Computed values

YAsTe (space group Pnma, orthorhombic) by r²SCAN → formation energy -1.36 eV per atom
BaIn2Sb4 (space group Pnma, orthorhombic) by r2SCAN+rVV10 → formation energy -0.50 eV per atom
WC-type hafnium monosulfide by r²SCAN → formation energy -1.69 eV per atom
CuHgTe2 (space group I-42d) by r²SCAN → formation energy -0.12 eV per atom
Ca2LaSnSi (space group Cmcm), no spin by r2SCAN+rVV10 → formation energy -0.61 eV per atom
Y3MoO6 (space group R-3, rhombohedral) by r2SCAN+U → formation energy -3.47 eV per atom
MnRhAs (space group P-62m, hexagonal) by r²SCAN → formation energy -0.52 eV per atom
Hf4MoC4 (space group I4/m, tetragonal) by r²SCAN → formation energy -0.81 eV per atom
LaBi (space group Fm-3m) by r2SCAN+rVV10 → formation energy -1.30 eV per atom [expt.: formation enthalpy = -53 kcal/mol (NaCl type)]
SrZn2P2 (space group P-3m1, trigonal) by LAK → formation energy -0.85 eV per atom
full-Heusler Co2TiSn by r²SCAN → formation energy -0.37 eV per atom [expt.: formation enthalpy = -0.398 eV/atom (powder, 298 K, high-temperature direct synthesis calorimetry)]
Li3AgCl4 (space group Pmn2_1, orthorhombic) by r²SCAN → formation energy -1.70 eV per atom
Ge2V3O8 (space group Cmce) by HSE → formation energy -2.26 eV per atom
Li2MgH4 (space group P4_122, tetragonal) by r2SCAN+rVV10 → formation energy -0.38 eV per atom
Ag2MgSiSe3S (space group Cm) by r²SCAN → formation energy -0.64 eV per atom
ordered Hf0.5Ti1.5C (space group P-3m1, trigonal) by r²SCAN → formation energy -0.69 eV per atom
B20 ruthenium monosilicide by r²SCAN → formation energy -0.66 eV per atom [expt.: RuSi (phase not stated): formation enthalpy = -15.9 kcal/mol (298 K)]
Th2Mn2Co15 (space group R-3m) by r²SCAN → formation energy -0.09 eV per atom
YV6Sn6 (space group P6/mmm) by r²SCAN → formation energy -0.26 eV per atom
VCoIr (space group P2_1/m, monoclinic) by r²SCAN → formation energy -0.27 eV per atom
orthorhombic germanium monosulfide (space group Pnma, orthorhombic) by rev-vdW-DF2 → formation energy -0.34 eV per atom [expt.: formation enthalpy = -69 kJ/mol (298 K)]
Sm4Cd3 (space group I4/mmm, tetragonal) by r²SCAN → formation energy -0.32 eV per atom
LiNi2H3P4O14 (space group Cc, monoclinic) by r2SCAN+U → formation energy -2.08 eV per atom
aluminum selenide (space group Cc, monoclinic) by r2SCAN+rVV10 → formation energy -0.99 eV per atom [expt.: formation enthalpy = -569 kJ/mol (298 K, thermochemical tables)]